First-principles data

We ran DFT (PBEsol) on ordered Ge₀.₂₅Si₀.₇₅O₂ (space group No. 71) (+1.5% (010) biaxial strain) and found that its V/N is 8 Å³ per atom.

When MoIr (space group No. 187) is calculated with DFT (PBEsol), the V/N is 15 Å³ per atom. Experiment gives MoIr (Pmma) a volume of 14.64 Å³/atom (diffraction).

When SrHF (space group F-43m) is calculated with LAK, the V/N is 17 Å³ per atom.

When ordered Ga₀.₅Al₀.₅N (space group No. 156) is calculated with PBE0, the calculated minimum direct energy gap is 4.942 eV.

We ran SevenNet-l3i5+D3(BJ) (machine-learned potential) on W₃MoS₄Se₄ (space group No. 8) (+1.6% biaxial strain parallel to (100), zero out-of-plane strain) and found that its strain energy per atom is 6.908 meV/atom and its direction-averaged in-plane stress σip (positive for tension) is 3.630 GPa.

When ordered Si₀.₅Sn₀.₅ (space group No. 8) is calculated with DFT-LDA, the V/N is 26 Å³ per atom.

When FeCl2 (space group R-3m) is calculated with rev-vdW-DF2, the lattice parameter a is 3.471 angstrom, the length of lattice vector c is 17.54 angstrom, the ρ is 3.451 g/cm^3, the mean distance to the closest neighbouring atom is 2.449 angstrom, the shortest Fe–neighbor distance in the first coordination shell is 2.449 angstrom and the longest Fe–neighbour distance in the first coordination sphere is 2.449 angstrom. In the lab, FeCl2 (R-3m) shows a = 3.58, c = 17.55 Å (CdCl2 type, X-ray powder diffraction) and a density of 3.212 g/cm³ (lawrencite, X-ray).

When AlTaO₄ (space group No. 60) is calculated with DFT (PBE), the longest Al–neighbour distance in the first coordination sphere is 1.937 angstrom.